Calculated properties

PBEsol gives Zn4Se3Te (R3m) an atomic volume of 23.7 Å^3/atom. LDA gives the Sc-Sn compound ScSn (Cmcm) (remark: without LO-TO splitting) a highest Γ-point phonon frequency of 236 1/cm. r²SCAN predicts that the Ag-Cu-Al compound Ag4CuAl5 (P-6m2) has an electrical resistivity at 300 K of 9.3 uOhm cm. r²SCAN predicts that BaCaPH (P63mc) has an electron band mass of 1.16 m₀. r²SCAN predicts that PbZn3Se3Te (R3m) (remark: without LO-TO splitting) has a highest Γ-point phonon frequency of 216 1/cm. evGW0@PBEsol gives Al2IClBr4 (P1) a calculated band-gap energy of 5.34 eV. SG4 predicts that Cu2ZrAs2 (P-3m1) (remark: without LO-TO splitting) has a highest Γ-point phonon frequency of 248 1/cm. HSE06 predicts that NbPd4 (I4/m) (-1.5% biaxial strain in the (001) plane) (remark: without LO-TO splitting) has a highest Γ-point phonon frequency of 207 1/cm. AM05 gives ZrNi2Si2 (I4/mmm) an atomic volume of 13.4 Å^3/atom. As measured, it has a volume of 13.61 Å³/atom (diffraction). r2SCAN+rVV10 predicts that VSn2I6 (C2/m) has an a of 16.11 Å, a cell parameter along the b axis of 4.293 Å, a lattice parameter c of 10.27 Å, a density ρ of 5.059 g/cc, an average nearest-neighbour interatomic distance of 2.995 Å and a ∠(a, c) of the conventional cell of 103.9 degrees. r2SCAN+rVV10 predicts that Pb2SSe (I-42d) has a calculated E_g^dir of 0.736 eV. When PbS0.5Se0.5 (alloy, Fm-3m) is measured, the band gap is 0.33 eV (300 K). PBEsol gives YIrNiP2 (I-4m2) a ΔE_f of -1.00 eV/atom.